Calculated properties

rhombohedral titanium zirconium selenide (TiZrSe4) (R-3m, no. 166), at 10 GPa by PET-OMat-S (machine-learned potential) → V/N 18.9 Å³/atom [experiment: TiZrSe4 (P2/m) at ambient pressure: volume 23.13 Å³/atom (diffraction)]
orthorhombic SnGeSi (Imma, no. 74) by DFT-PBEsol → V/N 25.4 Å³/atom
monoclinic scandium bismuth oxide (ScBiO3) (Cc, no. 9) by r2SCAN+rVV10 → conduction-band effective mass 0.51 m₀
hexagonal intermetallic TaAl2 (P6222, no. 180) by DFT (LDA) → DOS within ~0.2 eV of E_F 0.699 states/eV per atom
TaGe (F-43m) by SevenNet-0 (machine-learned potential) → V/N 24.4 Å³/atom
trigonal W2Se3Te (P3m1, no. 156) by rev-vdW-DF2 → m_h* (harmonic average over directions) 1.054 m₀
trigonal intermetallic CuAl5 (P-3m1, no. 164), -3% uniaxial strain along [0001] by DFT-PBEsol → V/N 15.2 Å³/atom
φ-AgIn2, +1.6% biaxial strain in the (001) plane, other dimensions held by DFT-r2SCAN → nearest-neighbor distance averaged over all atoms 2.957 angstrom